Ag3CuIn8 in C222 by r2SCAN+D3(BJ) (remark: doubtful: it includes the strain energy of another functional's geometry) => formation energy -0.04 eV per atom
ZrSiS (zirconium silicon sulfide) in P4/nmm, (110) plane strained biaxially by +1.6%, remaining dimensions unchanged by PBEsol (remark: without LO-TO splitting) => maximum zone-center phonon frequency (no LO-TO splitting) 370 cm^-1; vs experiment: unstrained ZrSiS (tetragonal PbFCl-type, P4/nmm): highest zone-centre phonon = 347 cm⁻¹ (single crystal, 300 K, Raman spectroscopy)